| compound | symmetry | system | method | remark | result | lab value |
|---|---|---|---|---|---|---|
| iron cobalt antimonide Fe<sub>4</sub>CoSb<sub>4</sub> | I4/m | - | MACE-MPA-0 (machine-learned potential) | - | E<sub>f</sub> 0.03 eV/atom | - |
| barium calcium manganese oxide BaCaMnO<sub>4</sub> | Fmm2 | - | DFT (r2SCAN) | doubtful | hole conductivity effective mass (directional harmonic mean) 1.348 m_e | - |
| LiBSe2 | I-42d | - | rSCAN | - | absorption edge at α = 10 μm⁻¹ 4.142 eV; 589 nm reflectivity 20.01 %; index of refraction at 589 nm 2.619; extinction coefficient k at 589 nm 0.000; index of refraction at 193 nm 2.504; extinction coefficient k at 193 nm 2.495 | - |
| C14H16N2S6 | P-1 | at 4 GPa | DFT (LDA) | - | theoretical E<sub>gap</sub> 0.89 eV | - |
| Cu2SnTe3 | Cc | -3% uniaxial strain along [001] | DFT (LDA) | - | electronic DOS in a window of about ±0.4 eV centered on the Fermi energy 0.290 states/eV per atom | - |
| vanadium titanium carbide VTi<sub>5</sub>C<sub>6</sub> | C2/m | biaxially strained by -0.75% in the (100) plane | MACE-MPA-0 (machine-learned potential) | - | elastic strain energy 2.058 meV/atom; average of the two in-plane principal stresses (tension taken as positive) -4.477 GPa | - |
| calcium indium gallium nitride Ca<sub>2</sub>InGaN<sub>2</sub> | P4mm | - | RPA@r²SCAN | - | E<sub>f</sub> -0.68 eV/atom | - |
| intermetallic MnCoZn<sub>2</sub> | I4/mmm | external pressure of 3 GPa | SevenNet-l3i5 (machine-learned potential) | doubtful: it relaxed to a cell whose proportions differ from the given one's by over 8% | single-crystal elastic constant C44 91.69 GPa; Voigt-Reuss-Hill Poisson ratio ν<sub>VRH</sub> 0.358 | - |
| titanium germanide TiGe<sub>3</sub> | Cmcm | - | rVV10 | - | atomic volume 17.7 Å³ per atom | - |
| lead scandium bismuth oxide Pb<sub>2</sub>ScBiO<sub>6</sub> | R-3 | ε = +1.5% along [0001], all other strain components zero | HSE12 | - | theoretical E<sub>gap</sub> 3.14 eV | - |
| C<sub>4</sub>H<sub>10</sub>N<sub>4</sub>Se<sub>2</sub> | P-1 | external pressure of 4 GPa | HSE06+D3 | - | D<sub>calc</sub> 2.557 g cm⁻³; mean nearest-neighbour (NN) spacing 1.149 Å; average first-shell bond length around the Se site 1.841 Å | - |
| potassium aluminum telluride KAlTe<sub>2</sub> | P4<sub>2</sub>/m | biaxially strained by -3% in the (001) plane | MACE-MPA-0+D3(BJ) (machine-learned potential) | - | atomic volume 43.0 Å³ per atom | - |
| Sc4SnSiS2 | I-4m2 | - | DFT (r2SCAN) | - | atomic volume 20.5 Å³ per atom | - |
| InAl<sub>4</sub>N<sub>2</sub>As<sub>3</sub> | I-4m2 | - | DFT-PBEsol | - | wavenumber of the lowest-lying optical phonon at the Brillouin zone centre (negative if imaginary) 41.75 1/cm | - |
| K<sub>2</sub>NaGeOF<sub>5</sub> | I4mm | +2.25% (110) biaxial strain, out-of-plane dimension fixed | DFT (r2SCAN) | - | electron band mass 0.58 m_e | - |
| intermetallic Ti<sub>2</sub>Ag | Cmcm | - | HISS | doubtful: it includes the strain energy of another functional's geometry | relative energy vs. I4/mmm ordering 72.93 meV/atom | - |
| H<sub>6</sub>VO<sub>3</sub>F<sub>3</sub> | R3m | external pressure of 1.5 GPa | v2-sregTM | doubtful | hole conductivity effective mass (directional harmonic mean) 5.712 m_e | - |
| C4H3Cl2NS | P21/c | - | MS2 | - | hole conductivity effective mass (directional harmonic mean) 2.949 m_e | - |
| Sr<sub>2</sub>TaNO<sub>3</sub> | Immm | - | DFT-PBEsol | - | theoretical E<sub>gap</sub> 0.57 eV | - |
| magnesium monoxide (MgO) | R3m | - | PBE0-1/3 | - | theoretical E<sub>gap</sub> 6.74 eV | MgO (rock-salt, Fm-3m): band gap 7.8 eV (approximate) |
| C<sub>4</sub>H<sub>5</sub>N<sub>3</sub>O<sub>2</sub> | P1 | -1.5% uniaxial strain parallel to [100] | r²SCAN+rVV10 | - | atomic volume 9.1 Å³ per atom | unstrained C4H5N3O2 (P1): volume 9.69 Å³/atom (105 K, diffraction) |
| intermetallic NbCo<sub>2</sub>Pt | Fm-3m | - | PBEsol+DMFT | - | largest long-lived d-shell local moment in the paramagnetic state 0.723 μ_B; largest instantaneous d-shell moment m<sub>inst</sub> 1.753 μ_B; quasi-particle mass in units of the bare band mass 2.175 | - |
| yttrium orthotantalate (YTaO<sub>4</sub>) | P-4m2 | - | DFT-PBEsol | - | theoretical smallest direct gap 2.790 eV | YTaO4 (C2/c): band gap 5.0 eV (transmittance) |
| antimony monophosphide (SbP) | C2/m | external pressure of 1 GPa | DFT (r2SCAN) | - | maximum first-shell P–neighbour separation r<sub>max</sub> 2.198 Å; volumetric strain -3.162 % | - |
| B6NP5 | Pmm2 | - | DFT-PBEsol | - | theoretical smallest direct gap 0.743 eV | - |
| lanthanum rhodium hydride LaRhH<sub>6</sub> | R-3m | - | DFT (r2SCAN) | - | single-crystal elastic constant C13 38.58 GPa; single-crystal elastic constant C33 110.0 GPa; single-crystal elastic constant C44 38.85 GPa; Voigt-Reuss-Hill Poisson ratio ν<sub>VRH</sub> 0.237; isotropic aggregate V<sub>P</sub> 4.835 km/s; isotropic aggregate V<sub>S</sub> 2.838 km/s | - |
| GePtS<sub>3</sub>Se | Pm | fixed ZrPtS<sub>3</sub>Se cell | DFT-PBEsol | - | theoretical E<sub>gap</sub> 0.87 eV | - |
| YTi2S4I | P4/mmm | - | DFT (r2SCAN) | - | lattice constant a 4.691 Å; c 9.372 Å; D<sub>calc</sub> 3.541 g cm⁻³; mean nearest-neighbour (NN) spacing 2.474 Å; smallest first-neighbour distance of iodine 2.754 Å; maximum first-shell I–neighbour separation r<sub>max</sub> 2.754 Å | - |
| Rb<sub>2</sub>SCl<sub>4</sub>Br<sub>2</sub> | I4/mmm | - | HSE06+BSE | - | E<sub>b</sub>^exc of the direct-exciton ground state 1.322 eV; excitation energy of the lowest-lying bright excitonic state 2.152 eV | - |
| TiTaNiSi5 | P4/mmm | - | hybrid DFT (HSE06) | - | E<sub>f</sub> -0.13 eV/atom | - |
| SrCaF4 | P4/mmm | -3% biaxial strain in the (001) plane | DFT (r2SCAN) | - | theoretical smallest direct gap 7.786 eV | - |
| Ca3ZnO | Pm-3m | - | AM05 | - | bulk modulus B<sub>0</sub> 54 GPa | - |